Crystal  Space group  Method  Remark  Volume [Å^3/atom]  experimental value
Au1 Hf1  P4/nmm, #129  LAK  -  20.1  -
L12 PdCu3  Pm-3m  DFT (r2SCAN)  -  12.4  volume = 12.56 Å³/atom (diffraction)
L12 Cu3Au  -  DFT (r2SCAN)  -  13.0  volume = 13.08 Å³/atom (diffraction)
cubic Laves phase LuIr2  -  hybrid DFT (HSE06)  -  17.3  volume = 17.25 Å³/atom (diffraction)
hcp gadolinium  P6_3/mmc, #194  revPBE  -  34.9  volume = 33.05 Å³/atom (106 K, diffraction)
rock-salt lanthanum nitride  Fm-3m, #225  B3LYP  -  19.1  volume = 18.50 Å³/atom (diffraction)
Ca2ZnSi2O7  P-421m  hybrid DFT (HSE06)  -  12.8  volume = 12.80 Å³/atom (diffraction)
hcp ruthenium  P6_3/mmc, #194  BEEF-vdW  -  13.9  volume = 13.55 Å³/atom (diffraction)
Nb5Ge3  I4/mcm  r2SCAN-L  -  16.7  -
Ba2CuTeO6  C2/m  rVV10  -  14.9  Ba2CuTeO6 (I4/m): volume = 13.50 Å³/atom (diffraction)
In1 Na1 Se2  R-3m, #166  LAK  -  24.7  volume = 23.79 Å³/atom (diffraction)
MoF5 (molybdenum pentafluoride)  C2/m, #12  r2SCAN+rVV10  -  13.3  volume = 14.65 Å³/atom (diffraction)
A15 trichromium silicide  -  B3LYP  -  14.8  volume = 11.81 Å³/atom (diffraction)
ThOS (thorium oxysulfide)  P4/nmm, #129  r2SCAN+D4  -  17.7  volume = 17.62 Å³/atom (100 K, diffraction)
wurtz-stannite Cu2MgSiS4  -  r2SCANh  -  18.7  volume = 18.83 Å³/atom (293 K, diffraction)
Ba1 Co1 F4  Cmc2_1, #36  RPBE  -  16.5  volume = 15.11 Å³/atom (296 K, diffraction)
Al2 Mg3 O12 Si3  Ia-3d, #230  MS2  -  9.3  volume = 9.40 Å³/atom (diffraction)
NaCl-type lithium hydride  -  DFT (r2SCAN)  -  8.0  volume = 8.45 Å³/atom (diffraction)
double perovskite Ba2CoWO6  -  RPBE  -  14.0  volume = 13.33 Å³/atom (diffraction)
W10O29  P2/m  hybrid DFT (HSE06)  -  13.7  volume = 13.67 Å³/atom (diffraction)
inverse spinel magnesium indium sulfide  Imma, #74  DFT (r2SCAN)  -  22.2  MgIn2S4 (Fd-3m): volume = 21.80 Å³/atom (diffraction)
Ba3 Er2 P4 S16  Pbcn, #60  DFT (r2SCAN)  -  25.2  volume = 24.56 Å³/atom (293 K, diffraction)
monoclinic CuO  C2/c  rev-vdW-DF2  -  11.0  volume = 10.13 Å³/atom (diffraction)
As1 Ce1 Rh1  Pnma, #62  hybrid DFT (HSE06)  -  21.3  volume = 19.92 Å³/atom (diffraction)
Al1 B1 O4 Pb1  Pnma, #62  revPBE+D3  -  11.6  volume = 11.33 Å³/atom (diffraction)
Tl2Te (thallium(I) telluride)  C2/c, #15  PET-OMATPES (a learned potential that was trained on r2SCAN), at its own relaxed structure and not DFT's  -  34.7  volume = 32.68 Å³/atom (293 K, diffraction)
gray arsenic  -  DFT (r2SCAN)  it relaxed far from the starting structure  28.5  volume = 21.30 Å³/atom (4 K, diffraction)
Ag2In2GeSe6  Cc  B3LYP  -  29.4  volume = 25.76 Å³/atom (diffraction)
alpha-germanium selenide  -  B3LYP  it relaxed far from the starting structure  30.3  volume = 22.57 Å³/atom (diffraction)
In1 Pd2 Ti1  Fm-3m, #225  r2SCAN+D3  -  16.1  -
tetragonal CsPb2Br5  -  r2SCAN+D4  -  34.4  -
In4 P6 S18  P2_1/c, #14  hybrid DFT (HSE06)  -  25.4  volume = 22.39 Å³/atom (diffraction)